LiNiFeF6 [P321] | r2SCAN meta-GGA | net magnetic moment 0.3 μB per atom
CeCu2Ge2 (cerium copper germanide) [#139] | DFT (PBEsol) | net magnetic moment 0.1 μB per atom
SiO2 [#20], +2% biaxial strain in the (001) plane | DFT (PBEsol) | energy relative to the unstrained cell 2.415 meV/atom | mean in-plane stress, positive in tension 1.360 GPa
GaAlO3 [R-3], +1.6% biaxial strain in the (0001) plane | PBEsol+D3 | theoretical smallest direct gap 3.678 eV [experiment: GaAlO3 (alloy, R-3c): band gap = 6.45 eV (film, XPS energy-loss onset)]